According to PBEsol, a two-dimensional crystal of ScGeBiSe4 has a calculated minimum direct band gap of 1.133 eV. According to MACE-MPA-0 (machine-learned potential), NaLaPb2O6 in P4/mmm has a bulk modulus B of 120 GPa. At the PBE level, Mo5Ag in P2/m (uniaxial [001] strain of +2%, laterally clamped) shows an electronic DOS in a window of about ±0.2 eV centered on the Fermi energy of 0.674 states/eV per atom, an E_strained − E_unstrained of 5.627 meV atom⁻¹ and a uniaxial normal stress (compression negative) of 5.696 GPa. At the LAK level, CsAg3O2 in P-3m1 (remark: doubtful: it includes the strain energy of another functional's geometry) shows a ΔE_f of -0.59 eV/atom. According to PBE, anatase-type SnO2 in I41/amd (-1% [110] uniaxial strain) has a calculated bandgap energy of 1.58 eV. As measured, unstrained SnO2 (rutile, P42/mnm) has a band gap of 3.59 eV (direct forbidden). At the PET-OMat-S (machine-learned potential) level, NiSi2 in Fm-3m shows a V/N of 13.3 Å^3/atom. As measured, NiSi2 (Fm-3m) has a volume of 13.17 Å³/atom (diffraction). According to PBE, LaMn2Ge2 in I4/mmm (-4.5% biaxial strain parallel to (001)) has a length of lattice vector a of 3.873 Å, a unit cell dimension c of 11.81 Å, a ρ of 7.386 g/cm³, an average nearest-neighbor distance of 2.560 Å, a minimum first-shell coordination distance d_min of La of 3.125 Å and a longest La bond length in the first coordination shell of 3.531 Å. Experiment gives unstrained LaMn2Ge2 (I4/mmm) a = 4.204, c = 10.996 Å. According to PET-OMat-S (machine-learned potential), ordered LaPd2Ga1.5Al1.5 in P6/mmm has a G_H of 48.19 GPa, an E_VRH of 124.8 GPa, a C11 of 157.0 GPa, a C12 of 66.82 GPa, a C13 of 71.03 GPa and a C33 of 180.5 GPa. At the GLLB-SC level, ordered Hf0.75Zr0.25O2 in P-4m2 (+2% biaxial strain parallel to (100)) shows a directionally averaged hole effective mass (harmonic mean) of 1.765 m_e. At the PBEsol level, LiPd2Sn2 in P4/nmm (remark: doubtful) shows an electronic DOS in a window of about ±0.2 eV centered on the Fermi energy of 0.389 states/eV per atom. According to LDA, chlorargyrite (AgCl) ((110) biaxial strain, ε_∥ = +3%, ε_⊥ = 0) has a calculated bandgap energy of 0.57 eV. In experiments on unstrained AgCl (rock-salt, Fm-3m), the band gap is 3.2 eV (300 K, indirect). At the PBE level, Ti3FeSi4 in R3 shows a ΔE_f of -0.47 eV/atom. According to HSE06@PBE, quartz (SiO2) in P3221 (uniaxial [0001] strain of +2.4%, laterally clamped) has a calculated bandgap energy of 7.61 eV. In the lab, unstrained SiO2 (quartz, P3121) shows a band gap of 9.0 eV (approximate). According to r2SCAN, ordered HgMn2Se2.5Te0.5 in P3m1 has a V/N of 28.0 Å^3/atom. At the EAM (force field) level, Ni in Fm-3m shows a G_H of 90.42 GPa, an E_VRH of 233.7 GPa, a C11 of 253.7 GPa, a C12 of 154.3 GPa, a C44 of 134.9 GPa and a Poisson's ratio from the Hill-averaged bulk and shear moduli of 0.292. Measurements on it find a shear modulus of 78 GPa (fcc), a Young's modulus of 200 GPa (annealed), a C11 of 247 GPa (fcc, 300 K), a C12 of 147 GPa (single crystal, bulk value, ultrasonic), a C44 of 118.5 GPa (298 K) and a Poisson's ratio of 0.31 (fcc, 298 K). At the PBEsol level, Pb2SnS2Se in Imm2 (uniaxial [100] strain of +2%, laterally clamped) shows a calculated bandgap energy of 0.00 eV.